crystal, space group, system, method, remark, result, lab value
MgIn2SnAs4, "I-42m, No. 121", at 2 gigapascals, PBE0+SOC, without LO-TO splitting, top zone-centre optical mode 306 cm^-1, -
NaCd2GaSe4, I-42m, -, r2SCAN, -, enthalpy of formation -0.88 eV per atom, -
SnO2, "Ama2, No. 40", -, PBEsol, without LO-TO splitting, top zone-centre optical mode 810 cm^-1, "SnO2 (rutile (cassiterite), P42/mnm): highest zone-centre phonon = 773 cm⁻¹ (Raman)"
CrSbF6, R-3, -, DD-r2SCANH, -, net magnetization 0.38 μB/atom, -
Sc2Ir3Zn, "P-3m1, No. 164", -, SG4, -, cell volume per atom 15.2 Å3/atom, -
InGa3Te3Se, "P3m1, No. 156", ε_biax = +1.5% in the (0001) plane, r2SCAN+D3(BJ), -, minimum optical phonon frequency ω_min at the Γ point (imaginary modes negative) 16.57 cm^-1, -
Li4SrSb2, "R-3m, No. 166", -, PET-OMat-S (machine-learned potential), -, "stiffness matrix element C44 17.39 GPa; Poisson's ratio from the Hill-averaged bulk and shear moduli 0.182; v_L (polycrystal) 4.114 km s⁻¹; speed of sound (shear waves, polycrystal) 2.564 km s⁻¹; Debye temperature Θ_D from the average sound velocity 294.3 K", -
Bi4O7, "P-1, No. 2", "(001) in-plane biaxial strain of +2%, no out-of-plane cell relaxation", HSE06, -, theoretical min. direct gap 2.407 eV, unstrained Bi4O7 (P-1): band gap = 1.89 eV (optical gap quoted from earlier work)